Simulation summary

formula, symmetry, system, measured, functional, remark, result
ZrS2 (zirconium disulfide), "Pca21, no. 29", -, "ZrS2 (C6 (CdI2 type), P-3m1): density 3.87 g/cm³ (298 K)", DFT (PBEsol), -, lattice parameter along the a axis 6.376 Å; lattice parameter b 6.014 Å; cell parameter along the c axis 6.084 Å; calculated density 4.423 g/cm^3; mean NN distance 2.514 Å; smallest first-neighbour distance of zirconium 2.469 Å
2H-barium manganite, "P63/mmc, no. 194", -, "a = 5.699, c = 4.815 Å (diffraction); BaMnO3 (β, hexagonal, P63/mmc): density 6.07 g/cm³ (pycnometry)", DFT (PBEsol), not the ground state, lattice parameter along the a axis 5.671 Å; cell parameter along the c axis 4.853 Å; calculated density 5.904 g/cm^3; mean NN distance 2.089 Å; smallest first-neighbour distance of barium 2.841 Å; longest Ba bond length in the first coordination shell 3.027 Å
delta′-niobium nitride, -, -, "a = 2.97, c = 5.55 Å (δ'); NbN (B1 (NaCl), Fm-3m): density 8.43 g/cm³", DFT (PBE), -, lattice parameter along the a axis 2.982 Å; cell parameter along the c axis 5.564 Å; calculated density 8.286 g/cm^3; mean NN distance 2.213 Å; smallest first-neighbour distance of niobium 2.213 Å; longest Nb bond length in the first coordination shell 2.213 Å
FeZnTe2, P-4m2, +2.4% biaxial strain in the (001) plane, -, rev-vdW-DF2, -, lattice parameter along the a axis 4.138 Å; cell parameter along the c axis 5.960 Å; calculated density 6.126 g/cm^3; mean NN distance 2.667 Å; smallest first-neighbour distance of tellurium 2.667 Å; longest Te bond length in the first coordination shell 2.667 Å
HfTiV2N4, P2/m, -, -, DFT (PBEsol), -, "lattice parameter along the a axis 5.128 Å; lattice parameter b 3.005 Å; cell parameter along the c axis 5.198 Å; calculated density 8.464 g/cm^3; mean NN distance 2.088 Å; ∠(a, c) of the conventional cell 109.8 °"
PdAg3Au2Sn2, "Pm, no. 6", (010) in-plane biaxial strain of +1%, -, DFT (PBE), -, lattice parameter along the a axis 5.224 Å; lattice parameter b 4.744 Å; cell parameter along the c axis 6.131 Å; calculated density 11.60 g/cm^3; mean NN distance 2.918 Å; smallest first-neighbour distance of silver 2.918 Å
Mo3ReS5Se3, Pm, +1% uniaxial strain along [010], -, PBE+D3(BJ), -, lattice parameter along the a axis 5.510 Å; lattice parameter b 3.222 Å; cell parameter along the c axis 12.29 Å; calculated density 6.630 g/cm^3; mean NN distance 2.422 Å; smallest first-neighbour distance of rhenium 2.364 Å
Ta3Mo2VC6, "Pm, no. 6", -, -, DFT (PBE), -, "lattice parameter along the a axis 5.415 Å; lattice parameter b 3.107 Å; cell parameter along the c axis 7.586 Å; calculated density 11.16 g/cm^3; mean NN distance 2.150 Å; ∠(a, c) of the conventional cell 90.14 °"